Calculated properties

AlSb (F-43m, No. 216) was studied in revTPSS (remark: without LO-TO splitting), where its maximum zone-center phonon frequency (no LO-TO splitting) equals 311 1/cm. Experiment gives it a highest zone-centre phonon of 319 cm⁻¹ (infrared reststrahlen reflectivity).
Ga3Li (Pm-3m, No. 221) (-2.4% isotropic strain within the (111) plane) was studied in PET-OMAD-S (machine-learned potential) (remark: without LO-TO splitting), where its maximum zone-center phonon frequency (no LO-TO splitting) equals 333 1/cm.
Within PBEsol, GaAs (F-43m, No. 216) (with the lattice vectors of GaP) (remark: without LO-TO splitting) is found to have a maximum zone-center phonon frequency (no LO-TO splitting) of 305 1/cm. Measurements on unstrained GaAs (F-43m) find a highest zone-centre phonon of 269.1 cm⁻¹ (polycrystal, 295 K, micro-Raman).
Within PET-OMat-S (machine-learned potential), Cs2BaTiS4 (P-3m1, No. 164) (remark: without LO-TO splitting) is found to have a maximum zone-center phonon frequency (no LO-TO splitting) of 247 1/cm.
Li4MgCdO4 (C2/m, No. 12) was studied in MACE-MPA-0 (machine-learned potential) (remark: without LO-TO splitting), where its maximum zone-center phonon frequency (no LO-TO splitting) equals 568 1/cm.
ZrTaC (R3m, No. 160) was studied in SevenNet-0 (machine-learned potential) (remark: without LO-TO splitting), where its maximum zone-center phonon frequency (no LO-TO splitting) equals 564 1/cm.
Within PET-MAD-S 1.6 (machine-learned potential), InBN2 (P-4m2) (+1.5% uniaxial strain along [110]) (remark: without LO-TO splitting) is found to have a maximum zone-center phonon frequency (no LO-TO splitting) of 898 1/cm.
SnGeSe4 (I-4) (+1.5% biaxial strain in the (001) plane, other dimensions held) was studied in PBE (remark: without LO-TO splitting), where its maximum zone-center phonon frequency (no LO-TO splitting) equals 267 1/cm.
Ag2Hg2Cl3Br (Pmm2, No. 25) was studied in MACE-MPA-0 (machine-learned potential) (remark: doubtful: it relaxed to a cell whose proportions differ from the given one's by over 8%; without LO-TO splitting), where its maximum zone-center phonon frequency (no LO-TO splitting) equals 214 1/cm.
gray Se (+3% isotropic strain within the (0001) plane) was studied in LDA (remark: doubtful: it relaxed to a cell whose proportions differ from the given one's by over 8%; without LO-TO splitting), where its maximum zone-center phonon frequency (no LO-TO splitting) equals 204 1/cm. Experiment gives unstrained Se (trigonal selenium, P3121) a highest zone-centre phonon of 237 cm⁻¹ (single crystal, A1, Raman).
Within r2SCAN, CuPt-ordered GaAlAs2 (R3m, No. 160) (-1.5% [0001] uniaxial strain) (remark: without LO-TO splitting) is found to have a maximum zone-center phonon frequency (no LO-TO splitting) of 372 1/cm.
ScGe2TaO6 (Fm-3m, No. 225) was studied in PBE (remark: without LO-TO splitting), where its maximum zone-center phonon frequency (no LO-TO splitting) equals 881 1/cm.
Within PET-MAD-S 1.6 (machine-learned potential), an ultrathin sheet of PbHgSe2 (ε_biax = +1.5% in plane) (remark: without LO-TO splitting) is found to have a maximum zone-center phonon frequency (no LO-TO splitting) of 169 1/cm.
Within r2SCAN, IrCo3GeSi3 (R3, No. 146) (remark: without LO-TO splitting) is found to have a maximum zone-center phonon frequency (no LO-TO splitting) of 410 1/cm.
Within SevenNet-l3i5 (machine-learned potential), BaHfZn2 (P4/mmm, No. 123) (+2% [110] uniaxial strain) (remark: doubtful: it relaxed to a cell whose proportions differ from the given one's by over 8%; without LO-TO splitting) is found to have a maximum zone-center phonon frequency (no LO-TO splitting) of 164 1/cm.
Cs4HfGeCl12 (R-3m, No. 166) was studied in PBE (remark: without LO-TO splitting), where its maximum zone-center phonon frequency (no LO-TO splitting) equals 315 1/cm.
LaCu2 (P6/mmm) was studied in PBEsol (remark: without LO-TO splitting), where its maximum zone-center phonon frequency (no LO-TO splitting) equals 194 1/cm.
InGaO3 (R-3) (+2% biaxial strain in the (0001) plane) was studied in PBE (remark: without LO-TO splitting), where its maximum zone-center phonon frequency (no LO-TO splitting) equals 585 1/cm.
Within MACE-MPA-0+D3(BJ) (machine-learned potential), a sheet of WS2 (+0.5% uniaxial strain in its plane, at right angles to a shortest lattice vector) (remark: without LO-TO splitting) is found to have a maximum zone-center phonon frequency (no LO-TO splitting) of 427 1/cm.
Within PBEsol, HgZnS2 (P3m1) (-0.5% biaxial strain in the (10-10) plane) (remark: without LO-TO splitting) is found to have a maximum zone-center phonon frequency (no LO-TO splitting) of 328 1/cm.
2H-SiGe (-2.4% [0001] uniaxial strain) was studied in LDA (remark: without LO-TO splitting), where its maximum zone-center phonon frequency (no LO-TO splitting) equals 426 1/cm. In experiments on Si0.5Ge0.5 (diamond-type random alloy, Fd-3m), the highest zone-centre phonon is 490 cm⁻¹ (film, 300 K, Raman scattering).
AlB2P2Sb (P3m1, No. 156) was studied in PBE+D3(BJ) (remark: without LO-TO splitting), where its maximum zone-center phonon frequency (no LO-TO splitting) equals 717 1/cm.
Within PET-OMat-S (machine-learned potential), CoSb3 (Im-3, No. 204) (remark: without LO-TO splitting) is found to have a maximum zone-center phonon frequency (no LO-TO splitting) of 255 1/cm. In the lab, CoSb3 (Im-3) shows a highest zone-centre phonon of 275 cm⁻¹ (infrared reflectivity).
Within PET-MAD-S 1.6 (machine-learned potential), ScGa5N6 (P3m1, No. 156) (remark: without LO-TO splitting) is found to have a maximum zone-center phonon frequency (no LO-TO splitting) of 738 1/cm.
Within MACE-MPA-0 (machine-learned potential), Rb2InGaSe4 (I-42m, No. 121) (remark: without LO-TO splitting) is found to have a maximum zone-center phonon frequency (no LO-TO splitting) of 230 1/cm.
Within LDA, InBPAs (R3m, No. 160) (remark: without LO-TO splitting) is found to have a maximum zone-center phonon frequency (no LO-TO splitting) of 727 1/cm.
cubic SrTiO3 (Pm-3m) (+2.4% uniaxial strain along [111]) was studied in LDA (remark: without LO-TO splitting), where its maximum zone-center phonon frequency (no LO-TO splitting) equals 561 1/cm. Experimentally, unstrained SrTiO3 (cubic perovskite, Pm-3m) has a highest zone-centre phonon of 546.1 cm⁻¹ (single crystal, 300 K, FTIR reflectivity).
Within PET-OMat-S (machine-learned potential), WMoSi4 (P2, No. 3) (remark: without LO-TO splitting) is found to have a maximum zone-center phonon frequency (no LO-TO splitting) of 432 1/cm.
K2ClBr (P4/mmm, No. 123) (P = 4.5 GPa) was studied in PBE+D3 (remark: without LO-TO splitting), where its maximum zone-center phonon frequency (no LO-TO splitting) equals 193 1/cm.
Fe3Ge (Pm-3m, No. 221) was studied in LDA (remark: without LO-TO splitting), where its maximum zone-center phonon frequency (no LO-TO splitting) equals 298 1/cm.
zinc-blende InP (F-43m) (+1.5% biaxial strain in the (001) plane) was studied in CHGNet 0.3.0 (machine-learned potential) (remark: without LO-TO splitting), where its maximum zone-center phonon frequency (no LO-TO splitting) equals 208 1/cm. Measurements on InP (F-43m) find a highest zone-centre phonon of 304 cm⁻¹ (at room temperature, by Raman scattering, on a single crystal).
ScAl3C3 (P6_3/mmc, No. 194) (+1% [0001] uniaxial strain, lateral dimensions fixed) was studied in CHGNet 0.3.0 (machine-learned potential) (remark: without LO-TO splitting), where its maximum zone-center phonon frequency (no LO-TO splitting) equals 649 1/cm.